Computed values

With PW91, we obtain for ZrTaGe2 in P4/mmm (remark: doubtful: it includes the strain energy of another functional's geometry) an energy of formation of -0.32 eV per atom. Calculations on Ca1 O4 Sn1 Zn2 in No. 12 with SevenNet-l3i5 (machine-learned potential) yield an energy of formation of -1.53 eV per atom. With r2SCAN+D4, we obtain for a sheet of GaN a lowest optical phonon at the zone centre (negative if imaginary) of 308.8 cm⁻¹. Calculations on Cr3 Fe3 Ge2 in No. 187 with LDA yield a density of states within about 0.2 eV of the Fermi level of 1.066 states/eV per atom, a spin polarisation near the Fermi level of -11.95 % and a largest spin moment on one atom of 1.764 μB. With PBE, we obtain for a sheet of HfSnSe2Te2 (+4% uniaxial strain in its plane, at right angles to a shortest lattice vector, other dimensions held) a density of states within about 0.2 eV of the Fermi level of 0.202 states/eV per atom, an energy relative to the unstrained cell of 6.401 meV/atom and a uniaxial stress, positive in tension of 0.381 N/m. In experiments on Ba3MgNb2O9 (hexagonal perovskite, P-3m1) at ambient pressure, a = 5.776, c = 7.089 Å (ceramic, 298 K) and the density is 6.211 g/cm³ (ceramic, X-ray density). With r2SCAN, we obtain for Ba3MgNb2O9 in P-3m1 (at 7.5 GPa) a lattice constant a of 5.692 Å, a lattice constant c of 6.987 Å, a density of 6.489 g/cm³, a mean distance to the nearest neighbour of 2.140 Å, a shortest distance from O to its first shell of neighbours of 1.913 Å and a longest distance from O to its first shell of neighbours of 2.067 Å. Calculations on Al2 S3 in No. 169 (at 2 gigapascals) with LDA yield a hole mass (harmonic mean over directions) of 0.668 m_e. Calculations on Li4CaCdSn2 in R-3m with vdW-DF-cx yield a calculated band gap of 0.00 eV. Calculations on CaTi2SnO6 in P4/mmm with PBEsol yield an energy of formation of -2.76 eV per atom. With PET-OMat-S (machine-learned potential), we obtain for Mo3 N4 W1 in No. 156 (ordered, space group P3m1, 12% unlike pairs) a lowest optical phonon at the zone centre (negative if imaginary) of 56.97 cm⁻¹. Calculations on C8 Mo3 Si5 in No. 156 with r2SCAN yield a lattice constant a of 3.102 Å, a lattice constant c of 21.73 Å, a density of 4.808 g/cm³, a mean distance to the nearest neighbour of 1.918 Å, a shortest distance from C to its first shell of neighbours of 1.873 Å and a longest distance from C to its first shell of neighbours of 2.131 Å. Experimentally, CsPbBr3 (Pm-3m) has a volume of 40.45 Å³/atom (diffraction). Calculations on cubic CsPbBr₃ with CHGNet 0.3.0+D3(BJ) (machine-learned potential) yield a volume of 42.2 Å³ per atom. With r2SCAN, we obtain for Hf2 O10 Sn3 in No. 65 a volume of 12.3 Å³ per atom. With r2SCAN, we obtain for Hf1 N2 W1 in No. 174 (+0.75% (0001) biaxial strain) a lattice constant a of 5.270 Å, a lattice constant c of 5.806 Å, a density of 13.92 g/cm³, a mean distance to the nearest neighbour of 2.100 Å, a shortest distance from W to its first shell of neighbours of 2.019 Å and a longest distance from W to its first shell of neighbours of 2.154 Å. With PBEsol, we obtain for Bi2Os2O7 in Fd-3m (+0.75% biaxial strain in the (001) plane) a volume of 12.7 Å³ per atom. With PW91, we obtain for O6 Si1 Sn1 Zn2 in No. 146 (-2.4% (0001) biaxial strain) a mean electron mass of 0.28 electron masses.